Computed values

| Crystal | Space group | Case | Method | Remark | Result | experimental value |
|---|---|---|---|---|---|---|
| Fe7Co5Ni2 | P2/m | -1% biaxial strain in the (001) plane | EAM (force field) | - | elastic strain energy 1.117 meV/atom; mean in-plane normal stress in the tension-positive convention -1.575 GPa | - |
| Ga₃AlN₃As | P3m1, No. 156 | - | GGA-PBEsol | - | density ρ 5.455 g/cm³; mean nearest-neighbour (NN) spacing 1.999 Å; unit-cell parameter a 3.305 Å; unit-cell edge length c 11.36 Å; average distance from the Ga site to its first coordination shell 1.985 Å | - |
| MoNi | R-3m | - | MACE-MPA-0 (machine-learned potential) | without LO-TO splitting | top zone-centre optical mode 155 cm-1 | - |
| AlN | Fm-3m | - | BLYP | - | bulk modulus B 224 GPa | bulk modulus 221 GPa (rock-salt, high-pressure phase, zero-pressure value, energy-dispersive XRD) |
| W₃Se₄ | - | free-standing 2D crystal | GGA-PBEsol | - | mean nearest-neighbour (NN) spacing 2.537 Å; vertical height h between the lowest and highest atoms 11.58 Å; unit-cell parameter a 3.087 Å; average distance from the W site to its first coordination shell 2.813 Å | - |
| SnCdO2 | P4mm | - | DFT-LDA | - | computed lowest direct bandgap 0.976 eV | - |
| Ba₂LaNbO₆ | C2/m, No. 12 | - | LAK | - | computed band gap E_g 3.74 eV | - |
| Li₂CdZnP₂ | R3m, No. 160 | (0001) in-plane biaxial strain of -2% | PET-OMAD-S (machine-learned potential) | - | volume per atom 16.3 Å³ per atom | - |
| silicon-XII | - | - | GFN1-xTB (tight binding) | doubtful: so small a gap may close between the k-points | computed band gap E_g 0.02 eV | Si (phase not stated): band gap 1.12 eV (indirect, intrinsic) |
| GeSb₂SeTe₃ | - | free-standing 2D crystal, biaxial in-plane strain ε = +0.5% | HSE06@PBE | doubtful | ionisation energy 4.80 eV | - |
| Ba₂ZrSnO₆ | P4/mmm, No. 123 | - | GGA-PBEsol | - | computed band gap E_g 1.95 eV | BaZr0.5Sn0.5O3 (alloy, Pm-3m): band gap 4.2 eV (UV-vis diffuse reflectance at room temperature) |
| SnSi2Ge3 | P3m1 | - | GFN1-xTB (tight binding) | - | bulk modulus B 69 GPa | - |
| cuprite-type silver(I) oxide | - | (110) in-plane biaxial strain of -1.6% | MACE-MPA-0+D3(BJ) (machine-learned potential) | without LO-TO splitting | top zone-centre optical mode 530 cm-1 | unstrained Ag2O (Pn-3m): highest zone-centre phonon 540 cm⁻¹ (powder, 300 K, far-infrared absorption) |
| Li2HfWO6 | R3 | +3.6% uniaxial strain along [0001], other dimensions held | GGA-PBE | - | harmonic mean of the directional hole effective masses 1.987 m₀; elastic strain energy 9.921 meV/atom; σ_uniaxial (tensile > 0) 8.350 GPa | - |
| NiMo₂ | Fm3̄m, No. 225 | - | PET-OMat-S (machine-learned potential) | doubtful: the cell is unstable against strain in DFT | elastic stiffness constant C11 213.3 GPa; elastic stiffness constant C12 208.6 GPa; elastic stiffness constant C44 -54.22 GPa | - |
| VO2 | Pmc21 | - | PET-OMat-S (machine-learned potential) | not the ground state | volume per atom 11.3 Å³ per atom | VO2 (P21/c): volume 9.84 Å³/atom (diffraction) |